We ran Boltzmann equation in the hybrid HSE06 on Mg2GaCr3S8 (space group #166) (remark: without scattering by spins) and found that its max/min LTC anisotropy at 300 K (DFT-HSE06 + BTE) is 1.07, its HSE06 Boltzmann-transport lattice thermal conductivity κ_l along the poorest-conducting direction at 300 K is 10.67 W/m·K and its average lattice thermal conductivity at 300 K (HSE06) is 11.2 W/m·K. When chalcopyrite zinc germanium phosphide is calculated with Boltzmann equation in the hybrid HSE06, the max/min LTC anisotropy at 300 K (DFT-HSE06 + BTE) is 1.04, the HSE06 Boltzmann-transport lattice thermal conductivity κ_l along the poorest-conducting direction at 300 K is 40.29 W/m·K, the mean relative phonon linewidth at 300 K (HSE06) is 0.7 % and the orientationally averaged κ_ph at T = 300 K from the BTE with HSE06 force constants is 40.89 W/m·K. As measured, it has a thermal conductivity of 0.35 W/(cm K) (chalcopyrite, single crystal). When distrontium cuprate (space group #71) is calculated with Boltzmann equation in the hybrid HSE06 (remark: without scattering by spins), the max/min LTC anisotropy at 300 K (DFT-HSE06 + BTE) is 1.38, the HSE06 Boltzmann-transport lattice thermal conductivity κ_l along the poorest-conducting direction at 300 K is 6.93 W/m·K, the orientationally averaged κ_ph at T = 300 K from the BTE with HSE06 force constants is 8.25 W/m·K and the κ_l,avg (HSE06, T = 300 K, grain size 20 nm) is 3.85 W/m·K. We ran Boltzmann equation in the hybrid HSE06 on HfSiO4 (space group I41/amd) and found that its max/min LTC anisotropy at 300 K (DFT-HSE06 + BTE) is 1.18, its HSE06 Boltzmann-transport lattice thermal conductivity κ_l along the poorest-conducting direction at 300 K is 18.83 W/m·K, its avg. phonon linewidth/frequency (300 K, BTE, HSE06) is 1.00 %, its orientationally averaged κ_ph at T = 300 K from the BTE with HSE06 force constants is 19.96 W/m·K and its κ_l,avg (HSE06, T = 300 K, grain size 20 nm) is 5.99 W/m·K. Experimentally, it has a thermal conductivity of 13.3 W/(m K) (polycrystal, 97.6% dense, 303 K, laser flash and hot disk).